DFT results

When La3Al2Sn2 [Immm] is calculated with DFT-PBEsol, the atomic volume is 28 A^3/atom.

When AgAl5 [P-3m1] is calculated with DFT-r2SCAN, the atomic volume is 16 A^3/atom.

When hexagonal YH3O3 [P63/m] is calculated with MACE-MPA-0 (machine-learned potential), the atomic volume is 9 A^3/atom. When YH3O3 (P63/m) is measured, the volume is 8.59 Å³/atom (diffraction).

We ran DFT-PBEsol on CaCu8As4 [I4/m] and found that its atomic volume is 15 A^3/atom.

We ran DFT-PBEsol on Sr2YAgSe4 [P2/m] and found that its atomic volume is 26 A^3/atom.

We ran DFT-PBEsol on LaB7C [P-6m2] and found that its atomic volume is 14 A^3/atom.

When Ag2Au6Al [Immm] is calculated with PET-OMAD-S (machine-learned potential), the atomic volume is 17 A^3/atom.

When Sc4CS3 [Cmmm] is calculated with BLYP, the atomic volume is 17 A^3/atom.

When CaFe2Si2 [I4/mmm] is calculated with DFT-r2SCAN, the atomic volume is 16 A^3/atom.

We ran EAM (force field) on Fe3Pt2Pd [P2/m] and found that its atomic volume is 13 A^3/atom.

We ran DFT-PBEsol on B1 PuTe and found that its atomic volume is 29 A^3/atom. Measurements on it find a volume of 29.09 Å³/atom (diffraction).

We ran r2SCAN-L on Cs2TaBr4I2 [I4/mmm] and found that its atomic volume is 38 A^3/atom.